First-principles data

CsCu5S3 [Pmma] | HSE06 with spin-orbit coupling | m*_DOS,e (n side): 1.36 m_0 | computed Eg^dir − Eg: 0.02 eV
zinc-blende gallium(III) arsenide [F-43m, No. 216] | HSEsol | ΔHf: -0.5 eV per atom; vs experimental value: formation enthalpy = -71 kJ/mol
AgMg2InS4 [Cm] | a model fitted to full electron-phonon transport (PBEsol, on bands fitted to HSE06's, with spin-orbit coupling) (remark: not converged) | maximum p-type power factor (direction-averaged, from a model fitted to full matrix elements): 8.2 μW/(cm K²)
tetragonal Cu4TiTe4 (copper titanium telluride) [I-42m, No. 121] | r2SCAN | lattice thermal conductivity along the most conductive direction at 300 K (BTE, r2SCAN): 3.98 W/(m K)
triclinic Cr6O11 (chromium oxide) [P-1, No. 2] | HSE06 | computed smallest direct gap: 1.30 eV | mass per unit volume: 4.98 g/cm3 | energy above the convex hull of competing phases: 75 meV per atom
hexagonal Ba3ZrRu2O9 (barium zirconium ruthenium oxide) [P63/mmc, No. 194], (11-20) slab | r2SCAN | vacuum work function: 4.6 eV
BeO [P42/mnm] | Boltzmann equation in r2SCAN | off-diagonal fraction κOD/κL at 300 K (BTE, r2SCAN): 0.16 % | ratio of κL in the most conductive direction to that in the least conductive at 300 K (Boltzmann transport, r²SCAN): 1.85 | lattice thermal conductivity along the least conductive direction at 300 K (BTE, r2SCAN): 160.73 W/(m K) | mean phonon Γ/ω at 300 K (r2SCAN BTE): 0.28 % | Tr(κL)/3 at 300 K from DFT (r2SCAN) and the Boltzmann transport equation: 206.06 W/(m K) | average lattice thermal conductivity at 300 K for a grain size of 20 nm (r2SCAN): 36.8 W/(m K); vs experimental value: BeO (wurtzite, P63mc): thermal conductivity = 250 W/(m K) (ceramic)
orthorhombic silver(I) selenide [Pnma, No. 62] | r2SCAN+rVV10 | ΔHf: -0.1 eV per atom; vs experimental value: Ag2Se (P212121): formation enthalpy = -43 kJ/mol, or -0.15 eV/atom (298 K, thermochemical tables)
Cu2CdSiSeS3 [Cm] | HSE06 | computed smallest direct gap: 2.11 eV
tetragonal chromium antimonate [I41md, No. 109] | r2SCAN+U | total magnetic moment per atom: 0.0 μ_B/atom
cubic intermetallic YIn7 [Fm-3m, No. 225] | r2SCAN | mass per unit volume: 7.21 g/cm3 | cohesive energy: 2.84 eV per atom | density of states at the Fermi level: 0.45 per eV per atom
orthorhombic intermetallic Ti4Al [Imma, No. 74], (105) slab | r2SCAN | surface formation energy: 1.9 J/m^2
Sc3Zn3N [Fd-3m], (111) surface | r2SCAN | surface formation energy: 1.5 J/m^2
hexagonal Ba3Sr3Bi2N2 (barium strontium bismuth nitride) [P63/mmc, No. 194], (10-10) slab | r2SCAN+rVV10 (remark: may be polar) | surface formation energy: 0.8 J/m^2
RbNdTe4 [P4/nbm] | r2SCAN | shear modulus G: 16 GPa | E: 41 GPa
thortveitite-type indium disilicate, start: r²SCAN | G0W0@r2SCAN | smallest direct quasiparticle gap from G0W0 on top of r2SCAN: 5.77 eV | energy difference between the lowest direct and fundamental quasiparticle gaps (G₀W₀, r²SCAN starting point): 0.07 eV